Calculated properties

| Formula | Space group | System | Method | Remark | Result | measured |
|---|---|---|---|---|---|---|
| GeS2 | Fdd2 | - | r2SCAN | - | lattice constant b 22.71 Å; density 2.705 g/cm³; mean distance to the nearest neighbour 2.226 Å; mean distance from Ge to its 4 nearest neighbours 2.228 Å | a = 11.66, b = 22.34, c = 6.86 Å (diffraction, on the paper's own axes), density = 3.01 g/cm³ (orthorhombic, 298 K) |
| gamma-tellurium dioxide | P2$_{1}$2$_{1}$2$_{1}$ | - | r2SCAN | - | lattice constant b 4.883 Å; lattice constant c 8.783 Å; density 5.575 g/cm³; mean distance to the nearest neighbour 1.875 Å; shortest distance from O to its first shell of neighbours 1.859 Å; longest distance from O to its first shell of neighbours 2.074 Å | a = 4.351, b = 4.898, c = 8.576 Å (diffraction, on the paper's own axes); TeO2 (P41212): density = 5.89 g/cm³ (288 to 298 K) |
| Cs$_{2}$Bi$_{2}$O$_{5}$ | P1 | - | PBEsol | doubtful | lattice constant b 6.588 Å; lattice constant c 6.870 Å; mean distance to the nearest neighbour 2.271 Å; mean distance from Cs to its 6 nearest neighbours 3.178 Å | - |
| Au$_{2}$Ge$_{2}$BiSb | Pm | under uniaxial strain of -0.5% in the [001] direction | r2SCAN | doubtful: the k-mesh, or the interpolation on it, may be too coarse | lattice constant b 4.039 Å; lattice constant c 6.713 Å | - |
| niobium(V) oxide | Fdd2 | - | PBEsol | - | lattice constant b 21.77 Å; density 2.615 g/cm³; mean distance to the nearest neighbour 1.794 Å | Nb2O5 (phase not stated): density = 4.7 g/cm³ |
| RuNO2F6 | Cmmm | at 6 GPa | r2SCAN+D3(BJ) | doubtful | lattice constant b 6.197 Å; shortest distance from N to its first shell of neighbours 1.113 Å; longest distance from N to its first shell of neighbours 1.113 Å; change in volume -15.00 % | - |
| W$_{2}$O$_{2}$Cl$_{5}$F | C2/m | - | r2SCAN+rVV10 | doubtful: two programs disagree under rVV10 | lattice constant b 13.62 Å | - |
| GeO2 | Pnma | - | r2SCAN | - | lattice constant b 3.702 Å; density 4.785 g/cm³ | GeO2 (phase not stated): density = 4.28 g/cm³ |
| Ag3SnF7 | Cm | - | PBEsol | doubtful | lattice constant b 7.610 Å | - |
| Tl$_{3}$H$_{2}$Br | Immm | at p = 1.5 GPa | PBEsol | - | lattice constant b 5.947 Å; density 9.184 g/cm³; mean distance from the Br site to its 6 nearest neighbours 3.145 Å | - |
| PbFBr | P2$_{1}$/m | - | rVV10 | - | lattice constant b 4.529 Å; lattice constant c 6.632 Å; density 6.226 g/cm³; mean distance to the nearest neighbour 2.630 Å; mean distance from Pb to its 3 nearest neighbours 2.436 Å | - |
| copper(II) molybdate-III | - | biaxial ε$_{∥}$ = -1.5%, (010) plane | r2SCAN | not the ground state | lattice constant b 4.921 Å; lattice constant c 5.787 Å; density 5.658 g/cm³; mean distance to the nearest neighbour 1.827 Å; shortest distance from Mo to its first shell of neighbours 1.754 Å; longest distance from Mo to its first shell of neighbours 2.321 Å | CuMoO4 (P-1): a = 4.737, b = 4.872, c = 5.864 Å (crystal structure determination, on the paper's own axes) |
| La5Al | Cmmm | - | r2SCAN | doubtful: two programs disagree under PBEsol | lattice constant b 15.99 Å | - |
| GaSe$_{2}$ | P-1 | - | r2SCAN+D3(BJ) | doubtful | lattice constant b 5.290 Å | - |
| Au2InAlS2Se2 | C2 | -3% biaxial strain in the (010) plane | r2SCAN | doubtful: two programs disagree under PBEsol | lattice constant b 12.13 Å; lattice constant c 5.515 Å; shortest distance from Au to its first shell of neighbours 2.294 Å; longest distance from Au to its first shell of neighbours 2.406 Å; strain normal to the (010) plane 3.434 % | - |
| BFCl$_{2}$ | Cmcm | - | HSE06+D3 | - | lattice constant b 5.561 Å; lattice constant c 11.23 Å; density 1.704 g/cm³; mean distance to the nearest neighbour 1.525 Å; shortest distance from B to its first shell of neighbours 1.319 Å; longest distance from B to its first shell of neighbours 1.319 Å | - |
| AuAgCu | Imm2 | - | r2SCAN | - | lattice constant b 3.620 Å; lattice constant c 8.950 Å; density 13.14 g/cm³; mean distance to the nearest neighbour 2.699 Å | - |
| BaGa$_{2}$Al$_{4}$ | Cmmm | - | r2SCAN | - | lattice constant b 14.94 Å; density 4.332 g/cm³; mean distance to the nearest neighbour 2.757 Å | - |
| Ge$_{3}$O$_{4}$ | P2$_{1}$/c | - | r2SCAN+rVV10 | - | lattice constant b 4.490 Å; lattice constant c 5.310 Å; density 5.250 g/cm³; mean distance to the nearest neighbour 1.885 Å; β of the conventional cell 94.21 °; shortest distance from Ge to its first shell of neighbours 1.881 Å | - |
| Tl$_{2}$PdHgF$_{6}$ | C2/m | - | r2SCAN | doubtful: two programs disagree under PBEsol | lattice constant b 6.082 Å; lattice constant c 4.922 Å | - |
| Ir2PdLi3 | Cmmm | - | r2SCAN | doubtful | lattice constant b 12.73 Å | - |
| calcium pyrovanadate | C2/m | - | r2SCAN | doubtful: two programs disagree under PBEsol | lattice constant b 9.284 Å | - |
| Sr$_{2}$HgO$_{2}$Cl$_{2}$ | C2/m | biaxial ε$_{∥}$ = +1%, (001) plane | r2SCAN | - | lattice constant b 4.013 Å; lattice constant c 7.574 Å; density 5.086 g/cm³; mean distance to the nearest neighbour 2.436 Å | - |
| TeSe$_{2}$ | C2 | - | r2SCAN+D3(BJ) | - | lattice constant b 4.254 Å; lattice constant c 5.331 Å; density 5.477 g/cm³; mean distance to the nearest neighbour 2.484 Å; β of the conventional cell 91.18 °; shortest distance from Te to another atom 2.605 Å | - |
| GaCl2Br | C2/m | - | r2SCAN+D3(BJ) | doubtful | lattice constant b 6.972 Å | - |
| Sb2O3 | P21/c | - | PBEsol | doubtful | lattice constant b 8.789 Å; mean distance from the Sb site to its first shell of neighbours 2.351 Å | - |
| vanadium(V) oxide | P-1 | at p = 3 GPa | r2SCAN | - | lattice constant b 6.027 Å; lattice constant c 7.063 Å; density 3.599 g/cm³; mean distance to the nearest neighbour 1.685 Å; shortest distance from O to its first shell of neighbours 1.579 Å; longest distance from O to its first shell of neighbours 2.019 Å | V2O5 (Pmmn) at ambient pressure: density = 3.352 g/cm³ (295.8 K) |
| HgWO4 | C2/c | - | r2SCAN | - | lattice constant b 6.073 Å; lattice constant c 5.145 Å; density 9.073 g/cm³; mean distance to the nearest neighbour 1.861 Å; β of the conventional cell 112.6 °; mean distance from W to its 4 nearest neighbours 1.842 Å | a = 11.361, b = 6.013, c = 5.148 Å (neutron powder diffraction, on the paper's own axes), density = 9.212 g/cm³ (monoclinic) |
| selenium tetrafluoride | P2$_{1}$ | - | rVV10 | - | lattice constant b 5.310 Å; density 3.264 g/cm³; mean distance to the nearest neighbour 1.812 Å; β of the conventional cell 91.94 °; shortest distance from Se to its first shell of neighbours 1.744 Å; longest distance from Se to its first shell of neighbours 1.916 Å | - |
| InAu$_{2}$AsS$_{4}$ | P1 | at p = 6 GPa | PBEsol | doubtful | lattice constant b 5.920 Å | - |
| RbAsCl$_{2}$F$_{2}$ | C2 | - | PBEsol | - | lattice constant b 5.267 Å; lattice constant c 8.298 Å; density 2.585 g/cm³; mean distance to the nearest neighbour 2.241 Å; mean distance from Cl to its nearest neighbour 2.467 Å | - |
| CsNiH | Cmcm | - | r2SCAN | doubtful | lattice constant b 9.687 Å | - |